At the hybrid DFT (HSE06) level, Al2CuLiSe4 (space group I-4, #82) shows a calculated smallest direct gap of 3.000 eV.

According to DFT (r2SCAN), AlRuCl6 (space group R-3m, #166) (+1% uniaxial strain along [0001]) (remark: not the ground state) has a largest spin moment on one atom of 0.761 μB.

At the DFT-LDA level, rhombohedral NbKO3 shows a calculated band gap of 2.26 eV.

According to hybrid DFT (HSE06), Al3PtPd2 (space group P4/mmm, #123) has a calculated band gap of 0.00 eV.

At the HSE12s level, MoGeO2 (space group R-3m) shows a volume of 11.4 Å³/atom.

According to TM, GaFe (space group P6/mmm, #191) has a density of states within about 0.2 eV of the Fermi level of 0.483 states/eV per atom, a spin polarisation near the Fermi level of -27.00 % and a largest spin moment on one atom of 1.924 μB.

At the AM05 level, Al9IrMo2 (space group P312, #149) shows a density of states within about 0.4 eV of the Fermi level of 0.333 states/eV per atom.

In experiments on unstrained TaN (P-62m), the volume is 11.34 Å³/atom (diffraction). According to PET-OMat-S (machine-learned potential), TaN (space group P-62m, #189) (-0.8% biaxial strain in the (0001) plane) has a volume of 11.4 Å³/atom.